First-principles data

formula; symmetry; theory; result; experiment
Al2AsSb; P-4m2; PBE+D3; calculated Eg^dir 0.811 eV; -
rock-salt yttrium monoselenide; Fm-3m; GGA-PBE; V/N 24.0 Å³ per atom; volume 23.19 Å³/atom (diffraction)